Crystal, Symmetry, Case, Method, Remark, Result, observed
trigonal Ga4Te3Se, "P3m1, trigonal", -, HSE06@PBE, -, calculated widest DOS gap near the Fermi level EF 0.885 eV; calculated E_gap (HOMO-LUMO) 0.885 eV, -
rhombohedral AlGa2InO6, "R3, rhombohedral", "neutral H interstitial defect, simulation box of 40 atoms", AM05, -, calculated widest DOS gap near the Fermi level EF 2.506 eV; calculated E_gap (HOMO-LUMO) 0.000 eV, -
trigonal Mo2SSe3, "P3m1, trigonal", -, PBE+D3(BJ), -, calculated widest DOS gap near the Fermi level EF 0.675 eV; calculated E_gap (HOMO-LUMO) 0.675 eV, -
β-AlGaO3, "C2/m, monoclinic", "Pb-on-Ga substitution, Pb doping level: 25%", GGA-PBEsol, "doubtful: the moment doesn't fit the electron count, so bands are partly filled on this k-mesh", calculated widest DOS gap near the Fermi level EF 1.446 eV; calculated E_gap (HOMO-LUMO) 0.000 eV, "AlGaO3 (alloy, R-3c): band gap = 6.45 eV (film, XPS energy-loss onset)"
monoclinic TaScO4, "Pc, monoclinic", "neutral vacancy on the O sublattice (site 2 of 4), simulation box of 24 atoms", RPBE, -, calculated widest DOS gap near the Fermi level EF 2.196 eV; calculated E_gap (HOMO-LUMO) 0.753 eV, -
tetragonal TiSiO4, "I4_1md, tetragonal", -, r²SCAN, -, calculated widest DOS gap near the Fermi level EF 2.100 eV; calculated E_gap (HOMO-LUMO) 2.100 eV, -
rhombohedral Al6C3N2, "R-3m, rhombohedral", "neutral N antisite on the Al site (next to 1 C and 3 N), simulation box of 33 atoms", PBE0, -, calculated widest DOS gap near the Fermi level EF 2.331 eV; calculated E_gap (HOMO-LUMO) 2.331 eV, -
trigonal Al2GaP3, "P3m1, trigonal", "Si-on-P substitution (next to 1 Al and 3 Ga), Si doping level: 8.33%", HSE, -, calculated widest DOS gap near the Fermi level EF 1.559 eV; calculated E_gap (HOMO-LUMO) 0.000 eV, -
Mg3Sb2, P-3m1, under -1.5% of biaxial strain in the (0001) plane, GGA-PBEsol, -, calculated widest DOS gap near the Fermi level EF 0.244 eV; calculated E_gap (HOMO-LUMO) 0.244 eV, "unstrained Mg3Sb2 (α, P-3m1): band gap = 0.82 eV (298 K)"
beta′-MoO3, -, "neutral vacancy on the Mo sublattice (site 1 of 2), simulation box of 32 atoms", HSE, -, calculated widest DOS gap near the Fermi level EF 1.913 eV; calculated E_gap (HOMO-LUMO) 1.913 eV, "undoped MoO3 (orthorhombic layered, Pnma): band gap = 3.0 eV"
rhombohedral BiNbLi2O6, "R-3, rhombohedral", -, HSE06@PBE, -, calculated widest DOS gap near the Fermi level EF 2.872 eV; calculated E_gap (HOMO-LUMO) 2.872 eV, -
orthorhombic GeSiO4, "C222_1, orthorhombic", "In-on-Si substitution, on 1 of 4 sublattice sites", GGA-PBEsol, -, calculated widest DOS gap near the Fermi level EF 3.664 eV; calculated E_gap (HOMO-LUMO) 0.000 eV, -
trigonal Sn2ZrSSe5, "P3m1, trigonal", "In-on-Sn substitution (site 2 of 2), on 1 of 8 sublattice sites", HSE, -, calculated widest DOS gap near the Fermi level EF 0.709 eV; calculated E_gap (HOMO-LUMO) 0.000 eV; net spin magnetisation per cell 1 μ_B; maximum local spin moment 0.127 μ_B, -
Ta2O5, Cmmm, "W substituting for Ta, 1 in 8", DFT-LDA, -, calculated widest DOS gap near the Fermi level EF 1.847 eV; calculated E_gap (HOMO-LUMO) 0.000 eV, undoped Ta2O5 (phase not stated): band gap = 3.9 eV
rhombohedral NbTaLi2O6, "R3, rhombohedral", "neutral vacancy on the Li sublattice (site 2 of 2), simulation box of 40 atoms", GGA-PBEsol, -, calculated widest DOS gap near the Fermi level EF 3.357 eV; calculated E_gap (HOMO-LUMO) 0.000 eV, -
hexagonal MoWSe4, "P-6m2, hexagonal", "Sb-on-Se substitution (next to 3 W), on 1 of 16 sublattice sites", r2SCAN+D3(BJ), -, calculated widest DOS gap near the Fermi level EF 0.918 eV; calculated E_gap (HOMO-LUMO) 0.000 eV, "Mo0.5W0.5Se2 (monolayer, P63/mmc): optical gap = 1.65 eV (monolayer, 12 K, photoluminescence)"